First-principles data

| Formula | Space group | Case | experimental value | Theory | Remark | Volume [Å³/atom] |
|---|---|---|---|---|---|---|
| A15 AuV3 | - | [110] axis strained uniaxially by -1% | unstrained AuV3 (Pm-3m): volume 15.57 Å³/atom (diffraction) | CHGNet 0.3.0 (machine-learned potential) | - | 14.5 |
| Al2SnTe | I-42d | - | - | LAK | - | 31.7 |
| Al6NiTi | C2/m | under an applied pressure of 10 GPa | - | r²SCAN | - | 13.7 |
| La2LuNiAl3Ge2 | Amm2 | +3% uniaxial strain along [010] | - | r²SCAN | - | 21.2 |
| CrV3C2N2 | P-6m2 | - | - | GGA-PBEsol | - | 8.6 |
| PtCu4Ti5 | P4/mmm | - | - | r²SCAN | - | 14.6 |
| MgZn5S6 | C222 | - | - | PET-MAD-S 1.6 (machine-learned potential) | - | 20.1 |
| AlCu6Ti5 | Immm | biaxial ε∥ = -0.8%, (010) plane | - | EAM (force field) | doubtful: it relaxed to a cell whose proportions differ from the given one's by over 8% | 14.6 |